Computed values

titanium manganese cobalt germanide (TiMnCoGe) (F-43m), (1 1 0) surface plane, t_film = 8.1 Å
functional: optPBE-vdW
largest spin moment on one atom: 2.606 μB

MgZrO3 (R-3), (11-20) surface, 10.7 Å film
functional: HISS
electron affinity: 2.2 eV

Au-Sn compound Au2Sn3 (R-3c), (10-10) surface plane, t_film = 8.4 Å
functional: DFT-r2SCAN
surface energy: 0.5 J/m2

Pb2Se5Sn4Te (P3m1), Sn-site Sb (Sb_Sn) (site 2 of 4), sublattice concentration 1/12
functional: DFT-r2SCAN
theoretical widest gap near the Fermi level: 0.337 eV
theoretical gap between filled and empty levels: 0.000 eV

tantalum selenide (TaSe3) (P2_1/m)
functional: r2SCAN+D3(BJ)
energy of formation: -0.8 eV/atom

S2TeTl2 (Cmc2_1)
functional: PET-MAD-S 1.6 (machine-learned potential)
bulk modulus: 23 GPa

Be2HgZnSe4 (Cm)
functional: DFT-r2SCAN
lattice constant a: 6.715 Å
lattice constant b: 3.878 Å
lattice constant c: 13.15 Å
density: 5.817 g/cm³
mean distance to the nearest neighbour: 2.333 Å
mean distance from Se to its 4 nearest neighbours: 2.417 Å

rubidium yttrium indium iodide (RbYIn2I6) (R3)
functional: MS-PBEl
energy of formation: -1.1 eV/atom

rutile-type IrO2
functional: DFT-PBEsol
density of states within about 0.2 eV of the Fermi level: 0.474 states/eV per atom

Mg-Pd-In compound Mg2Pd9In (P4/mmm), neutral In antisite on the Pd site (In_Pd) (site 4 of 4), cell size N_atoms = 24
functional: DFT-HSE06
density of states within about 0.4 eV of the Fermi level: 0.495 states/eV per atom

monoclinic ZrO2 (P21/c), Pt substituting for Zr, 1 in 8
functional: optB88-vdW
remark: doubtful: it includes the strain energy of another functional's geometry
substitution energy: 10.2 eV

magnesium yttrium aluminum germanide (MgYAlGe2) (P3m1), (11-20) surface plane, t_film = 8.5 Å
functional: DFT (LDA)
electron affinity: 3.9 eV

indium gallium telluride (InGaTe3) (P1)
functional: mBEEF
theoretical widest gap near the Fermi level: 0.702 eV
theoretical gap between filled and empty levels: 0.702 eV

indium gallium phosphide (InGa2P3) (C2), (1 0 0) surface plane, t_film = 17.7 Å
functional: HISS+SOC
remark: doubtful: it includes the strain energy of another functional's geometry
surface energy: 0.9 J/m2

Ba-Ir-Pd-In compound BaIrPdIn2 (P4/nmm), (1 0 0) surface plane, t_film = 7.0 Å
functional: DFT (LDA)
remark: doubtful: it includes the strain energy of another functional's geometry
surface energy: 1.1 J/m2

PbSe2Sn2Te (P3m1), (11-20) surface plane, t_film = 4.3 Å
functional: DFT-r2SCAN
electron affinity: 3.5 eV

davemaoite (CaO3Si) (Pm-3m), Ca-site Ba (Ba_Ca), sublattice concentration 1/8
functional: DD-r2SCANH
theoretical widest gap near the Fermi level: 7.156 eV
theoretical gap between filled and empty levels: 7.156 eV

Ag-Cu-Al compound Ag2CuAl (P4mm), Al-site Ga (Ga_Al), sublattice concentration 1/8
functional: DFT-PBEsol
density of states within about 0.4 eV of the Fermi level: 0.251 states/eV per atom

Ba8CuGa2 (C2/m)
functional: DFT-r2SCAN
theoretical band gap: 0.0 eV

CMo5N5Nb (Pm)
functional: r2SCAN+SOC
density of states within about 0.4 eV of the Fermi level: 0.430 states/eV per atom

Ti-Ni compound Ti2Ni (Fd-3m), Ti-site Nb (Nb_Ti) (6-fold site), sublattice concentration 1/16
functional: DFT-HSE06
substitution energy: 0.8 eV

barium magnesium molybdenum oxide (Ba2MgMoO6) (Fm-3m), Mg-site Ca (Ca_Mg), sublattice concentration 1/4
functional: DFT-PBEsol
theoretical widest gap near the Fermi level: 2.128 eV
theoretical gap between filled and empty levels: 2.128 eV
measured: undoped Ba2MgMoO6 (Fm-3m): band gap 2.7 eV (powder, diffuse reflectance)

ScCrO3 (Pnma)
functional: PBEsol+DMFT
remark: not the ground state
largest lasting moment of a d shell in the paramagnet: 2.878 μB
largest instantaneous moment of a d shell: 3.030 μB

RuIr2Co2 (P-3m1), (10-10) surface, 4.6 Å film
functional: DFT-PBEsol
density of states within about 0.2 eV of the Fermi level: 1.450 states/eV per atom
spin polarisation near the Fermi level: -35.63 %
largest spin moment on one atom: 1.861 μB